Computed values

PET-MAD-S 1.6 (machine-learned potential) predicts that monoclinic MoWTaP3 (Cm) (remark: without LO-TO splitting) has a highest-frequency Γ mode without LO–TO splitting of 396 1/cm. DFT-PBEsol gives rhombohedral ordered GaAs0.6Sb0.4 (R3m) (+2.4% equibiaxial strain in (11-20)) a cell volume per atom of 25.9 Å³/atom. DFT-PBEsol gives hcp elemental ruthenium (P63/mmc) (P = 6 GPa) a cell volume per atom of 13.1 Å³/atom. As measured, Ru (P63/mmc) at ambient pressure has a volume of 13.57 Å³/atom (diffraction). PET-OMat-S (machine-learned potential) gives rhombohedral Al2CoNi (R3m) an elastic tensor component C44 of 63.52 GPa, a Poisson's ratio from the Hill-averaged bulk and shear moduli of 0.311, a longitudinal sound speed in the polycrystalline material of 6.075 km/s, a transverse elastic wave velocity in the polycrystal of 3.180 km/s and a ΘD (elastic) of 452.2 K.